Computed values

Crystal & Space group & System & Theory & Remark & Result & measured \\
\hline
SrMg2N2 & P-3m1 & +0.8% biaxial strain in the (0001) plane & LDA & - & theoretical electronic band gap 1.91 eV & - \\
AlB2N2P & I-4m2 & ε_biax = +2.4% in the (001) plane, all other strains zero & r2SCAN & - & reciprocal of the direction-averaged inverse hole effective mass 0.401 m_e & - \\
AlRuTi2 & P4/mmm & - & r2SCAN & without LO-TO splitting & maximum zone-center phonon frequency (no LO-TO splitting) 329 1/cm & - \\
ScAlN2 & R-3m & - & PBEsol & without LO-TO splitting & maximum zone-center phonon frequency (no LO-TO splitting) 680 1/cm & - \\
AlCoCuTi & P4mm & - & PBEsol & - & elastic constant C13 136.5 GPa; elastic constant C33 217.1 GPa; elastic constant C44 102.1 GPa; Drude plasma energy ħω_p averaged over directions 4.178 eV; ħω_p,ab 4.421 eV; ħω_p,c 3.642 eV & - \\
ordered Sc0.5In0.5N & R-3m & - & MACE-MPA-0 (machine-learned potential) & - & lowest optical phonon frequency at Γ (imaginary shown as negative) 93.16 1/cm & - \\
3R-CaGe2 & R-3m & - & AM05 & - & atomic volume 23.6 Å3/atom & - \\
B2AsSb & R3m & - & PBEsol & - & elastic constant C13 39.71 GPa; elastic constant C33 287.6 GPa; elastic constant C44 92.05 GPa; ν (Hill average) 0.169; empirically estimated Vickers hardness 15.28 GPa; v_L (polycrystal) 6.644 km/s & - \\
GaBP2 & P-4m2 & - & LAK & - & reciprocal of the direction-averaged inverse hole effective mass 0.264 m_e & - \\
CsBr2F & P4/mmm & - & PET-OMAD-S (machine-learned potential) & - & atomic volume 32.4 Å3/atom & - \\
TiAgCuAl & P4mm & - & EAM (force field) & - & lowest optical phonon frequency at Γ (imaginary shown as negative) 106.5 1/cm & - \\
Mg2Si & Fm-3m & -1.5% (001) biaxial strain & PBEsol & - & atomic volume 20.6 Å3/atom & unstrained Mg2Si (Fm-3m): volume = 21.22 Å³/atom (diffraction) \\
6H-SiC & - & +1.6% (11-20) biaxial strain & PBEsol & - & energy relative to the unstrained structure 8.813 meV per atom; mean biaxial stress (tension positive) 8.405 GPa & - \\
In & I4/mmm & - & r2SCAN & - & atomic volume 26.3 Å3/atom & volume = 26.02 Å³/atom (diffraction) \\
NbCu3S4 & I-42m & - & PBEsol & - & theoretical electronic band gap 0.33 eV & - \\
Al2BP3 & P3m1 & -0.8% biaxial strain in the (0001) plane & PET-OMat-S (machine-learned potential) & - & atomic volume 17.6 Å3/atom & - \\
PtCs2C2 & P-3m1 & - & PBE & - & atomic volume 30.2 Å3/atom & volume = 28.71 Å³/atom (diffraction) \\
RuMoTi2 & P4/mmm & - & PET-MAD-S 1.6 (machine-learned potential) & - & lowest optical phonon frequency at Γ (imaginary shown as negative) 143.6 1/cm & - \\
D022 Al3Ta & - & - & PBEsol & - & DOS within ~0.2 eV of E_F 0.155 states/eV per atom; ⟨v_F⟩ 3.452 10⁵ m/s; Drude plasma energy ħω_p averaged over directions 1.980 eV; ħω_p,ab 1.932 eV; ħω_p,c 2.071 eV; (ρλ)_avg over directions 50.15 10⁻¹⁶ Ω m² & - \\
NbSiAs & P4/nmm & at p = 4 GPa & PBE & - & theoretical electronic band gap 0.00 eV & NbSiAs (PbFCl type, P4/nmm) at ambient pressure: band gap = 0 eV (a metal, no gap) \\
hcp Ti & - & +1.6% (0001) biaxial strain & GFN1-xTB (tight binding) & - & energy relative to the unstrained structure 7.872 meV per atom; mean biaxial stress (tension positive) 3.993 GPa & - \\
HfWN2 & P-6m2 & - & PET-OMAD-S (machine-learned potential) & - & Voigt–Reuss–Hill shear modulus 187.3 GPa; polycrystalline Young's modulus (Hill) 462.9 GPa; elastic constant C11 559.3 GPa; elastic constant C12 133.9 GPa; elastic constant C13 164.8 GPa; elastic constant C33 579.5 GPa & - \\
zinc-blende GaP & - & +2.4% (001) biaxial strain & GW (G₀W₀@PBE) & - & theoretical minimum direct band gap 2.365 eV & unstrained GaP (F-43m): smallest direct gap = 2.78 eV (E0 end point of the alloy series) \\
zinc-blende InP & F-43m & - & rev-vdW-DF2 & - & theoretical minimum direct band gap 0.318 eV & band gap = 1.35 eV (sphalerite, at Γ) \\